When NbLa2KO6 [C2/m, monoclinic] (under biaxial strain of +3% in the (010) plane) is calculated with r2SCAN+D3(BJ), the volume is 16.3 Å³ per atom.
Experimentally, Ni6BSi2 (P-62m) has a volume of 10.38 Å³/atom (diffraction). We ran MACE-MPA-0 (machine-learned potential) on Ni6BSi2 [P-62m, hexagonal] and found that its volume is 10.3 Å³ per atom.
In the lab, unstrained LiNbO2 (P63/mmc) shows a volume of 9.66 Å³/atom (diffraction). We ran r2SCAN meta-GGA on lithium niobite (LiNbO2) (under uniaxial strain of -1% in the [11-20] direction) and found that its volume is 9.5 Å³ per atom.
We ran PET-OMat-S (machine-learned potential) on NiFe2Ti3 [P4/mmm, tetragonal] and found that its volume is 13.1 Å³ per atom.
As measured, Sb2Te3 (R-3m) has a volume of 31.24 Å³/atom (diffraction). When rhombohedral antimony telluride [R-3m, rhombohedral] is calculated with DFT-LDA, the volume is 31.5 Å³ per atom.
When CoBaS2O8 [C2/m, monoclinic] is calculated with r2SCAN meta-GGA, the volume is 13.9 Å³ per atom.
When ordered In0.5Ga0.5N [Pmn2_1, orthorhombic] is calculated with DFT (PBEsol), the volume is 13.3 Å³ per atom.
When Ta3TiSi2 [Fmm2, orthorhombic] is calculated with BEEF-vdW, the volume is 16.0 Å³ per atom.
When SnZrHfC [P-3m1, trigonal] is calculated with r2SCAN meta-GGA, the volume is 17.7 Å³ per atom.
When LiSb3O4Br2 [Amm2, orthorhombic] is calculated with PBEsol+D3, the volume is 17.0 Å³ per atom.
We ran vdW-DF-C09 on ruthenium tetroxide [I-42m, tetragonal] and found that its volume is 14.6 Å³ per atom.
We ran r2SCAN meta-GGA on In2Al3PAs4 [I-4m2] (at 8 GPa) and found that its volume is 22.3 Å³ per atom.
When Ba3GaO4F [I4/mcm] is calculated with SevenNet-l3i5 (machine-learned potential), the volume is 17.8 Å³ per atom.
When unstrained CdO (Fm-3m) is measured, the volume is 12.94 Å³/atom (diffraction). When rock salt cadmium oxide (under uniaxial strain of -0.8% in the [001] direction) is calculated with DFT-LDA, the volume is 12.5 Å³ per atom.
We ran SevenNet-l3i5 (machine-learned potential) on cesium silver bismuth bromide [Fm-3m, cubic] and found that its volume is 37.8 Å³ per atom.
When CaMgS2 [Cmcm] is calculated with DFT-LDA, the volume is 21.0 Å³ per atom.
When ordered Ga0.75Al0.25As0.5Sb0.5 [R3m, rhombohedral] is calculated with r2SCAN+SOC, the volume is 25.9 Å³ per atom.
We ran r2SCAN+rVV10+SOC on GaIn2Na3O6 [P-31m, trigonal] and found that its volume is 11.8 Å³ per atom.
When Sn2AuCu3 [P-3m1, trigonal] is calculated with PET-OMat-S (machine-learned potential), the volume is 17.0 Å³ per atom.
We ran r2SCAN+SOC on AuTa4SiC2 [P-6m2, hexagonal] and found that its volume is 14.2 Å³ per atom.
When ordered Cd0.6Hg0.4Se [I-4m2, tetragonal] (under uniaxial strain of +1% in the [100] direction) is calculated with DFT (PBEsol), the volume is 28.5 Å³ per atom.
We ran r2SCAN+rVV10 on Ta3W [Cmcm] and found that its volume is 17.2 Å³ per atom.
When YLaSe4 [C2/m, monoclinic] is calculated with r2SCAN meta-GGA, the volume is 28.6 Å³ per atom.
As measured, unstrained SrC2 (I4/mmm) has a volume of 19.09 Å³/atom (diffraction). We ran PBEsol+D3(BJ) on tetragonal strontium carbide (under biaxial strain of -3% in the (001) plane) and found that its volume is 17.2 Å³ per atom.
When Y8Si5C [I-4] is calculated with HSE06 hybrid DFT, the volume is 23.2 Å³ per atom.
We ran SevenNet-0 (machine-learned potential) on HfPt2 [Cmcm] and found that its volume is 17.2 Å³ per atom.
We ran PET-OMat-S (machine-learned potential) on Al5AgNbTi [P4/mmm, tetragonal] and found that its volume is 16.5 Å³ per atom.
When NiMoTiHf [P4mm, tetragonal] is calculated with PET-OMat-S (machine-learned potential), the volume is 16.0 Å³ per atom.
When VNbCo2 [P4/mmm, tetragonal] is calculated with PET-OMat-S (machine-learned potential), the volume is 13.0 Å³ per atom.
We ran r2SCAN meta-GGA on Nb2V3Al [R-3m] (-1.2% biaxial strain in the (11-20) plane) and found that its volume is 15.0 Å³ per atom.
When Cs4H4TeSSe2 [Cm, monoclinic] is calculated with rMS-RPBEl (remark: doubtful: it relaxed to a cell whose proportions differ from the given one's by over 8%), the volume is 41.6 Å³ per atom.
When FeV3 [Pm-3n, cubic] is calculated with DFT (PBEsol), the volume is 12.1 Å³ per atom.